Computed values

* tetragonal Ba$_{2}$MoZnN (space group P4/mmm): PBEsol (remark: without LO-TO splitting) highest phonon wavenumber at q = 0 (without LO–TO splitting) 489 cm^-1
* cubic Cs$_{3}$TeH (space group Pm-3m): PBEsol (remark: without LO-TO splitting) highest phonon wavenumber at q = 0 (without LO–TO splitting) 603 cm^-1
* B27 TiSi, under biaxial strain of +1% in the (001) plane: HSE06 (remark: without LO-TO splitting) highest phonon wavenumber at q = 0 (without LO–TO splitting) 458 cm^-1
* trigonal InGa$_{2}$Al$_{3}$As$_{6}$ (space group P3m1): PBEsol (remark: without LO-TO splitting) highest phonon wavenumber at q = 0 (without LO–TO splitting) 372 cm^-1
* orthorhombic YScPdPt (space group Amm2): PBEsol (remark: without LO-TO splitting) highest phonon wavenumber at q = 0 (without LO–TO splitting) 201 cm^-1
* TaTi3Ge2 (space group I4mm): PBEsol (remark: without LO-TO splitting) highest phonon wavenumber at q = 0 (without LO–TO splitting) 364 cm^-1
* open-framework Si (Si24) (space group Cmcm), +1.12% shear strain between [010] and [001]: PBEsol (remark: without LO-TO splitting) highest phonon wavenumber at q = 0 (without LO–TO splitting) 528 cm^-1; vs measured: unstrained Si (diamond cubic, Fd-3m): highest zone-centre phonon = 520 cm⁻¹ (single crystal, micro-Raman)
* rhombohedral BaPdLi$_{2}$ (space group R-3m): r²SCAN (remark: without LO-TO splitting) highest phonon wavenumber at q = 0 (without LO–TO splitting) 388 cm^-1
* rhombohedral InGa$_{5}$P$_{6}$ (space group R3): PET-OMat-S (machine-learned potential) (remark: without LO-TO splitting) highest phonon wavenumber at q = 0 (without LO–TO splitting) 366 cm^-1
* trigonal LiPt$_{2}$Au$_{9}$ (space group P-3m1): MACE-MPA-0 (machine-learned potential) (remark: without LO-TO splitting) highest phonon wavenumber at q = 0 (without LO–TO splitting) 251 cm^-1
* cubic RbCs$_{2}$As (space group Fm-3m): SevenNet-l3i5 (machine-learned potential) (remark: without LO-TO splitting) highest phonon wavenumber at q = 0 (without LO–TO splitting) 81 cm^-1
* chalcopyrite ZnSnN$_{2}$, pressurized to 2.5 GPa: r²SCAN (remark: without LO-TO splitting) highest phonon wavenumber at q = 0 (without LO–TO splitting) 673 cm^-1
* greenockite (CdS): Stillinger-Weber (force field) (remark: without LO-TO splitting) highest phonon wavenumber at q = 0 (without LO–TO splitting) 383 cm^-1; vs measured: CdS (F-43m): highest zone-centre phonon = 246 cm⁻¹ (film, 4.1 nm, 100 K, in situ resonant Raman)
* rhombohedral CaCd$_{2}$ZnSe$_{4}$ (space group R3m): MACE-MPA-0 (machine-learned potential) (remark: without LO-TO splitting) highest phonon wavenumber at q = 0 (without LO–TO splitting) 235 cm^-1
* stannite-type Cu$_{2}$ZnGeSe$_{4}$, under +1.8% shear between [001] and [100]: r²SCAN (remark: without LO-TO splitting) highest phonon wavenumber at q = 0 (without LO–TO splitting) 265 cm^-1
* rhombohedral Cu$_{2}$PbGeCl$_{6}$ (space group R-3): r²SCAN (remark: without LO-TO splitting) highest phonon wavenumber at q = 0 (without LO–TO splitting) 261 cm^-1
* B19 MoRh (space group Pmma): vdW-DF3-opt1 (remark: without LO-TO splitting) highest phonon wavenumber at q = 0 (without LO–TO splitting) 222 cm^-1
* hexagonal Au$_{2}$SbTe (space group P-6m2): MACE-MPA-0 (machine-learned potential) (remark: without LO-TO splitting) highest phonon wavenumber at q = 0 (without LO–TO splitting) 123 cm^-1
* NaBaIrH6 (space group F-43m): r²SCAN (remark: without LO-TO splitting) highest phonon wavenumber at q = 0 (without LO–TO splitting) 2040 cm^-1
* tetragonal MoFe$_{3}$Si$_{2}$ (space group P4/mmm), uniaxially strained by +1.6% along [001]: PBEsol (remark: without LO-TO splitting) highest phonon wavenumber at q = 0 (without LO–TO splitting) 424 cm^-1
* orthorhombic HfWSi (space group Ima2): PET-OMat-S (machine-learned potential) (remark: without LO-TO splitting) highest phonon wavenumber at q = 0 (without LO–TO splitting) 401 cm^-1
* Pt2Co3 (space group R-3m): r²SCAN (remark: without LO-TO splitting) highest phonon wavenumber at q = 0 (without LO–TO splitting) 277 cm^-1
* tetragonal ScCuMnGe$_{2}$ (space group I-4m2): HSE06 (remark: doubtful; without LO-TO splitting) highest phonon wavenumber at q = 0 (without LO–TO splitting) 291 cm^-1
* tetragonal Al$_{5}$PAs$_{4}$ (space group I-4): PBEsol (remark: without LO-TO splitting) highest phonon wavenumber at q = 0 (without LO–TO splitting) 406 cm^-1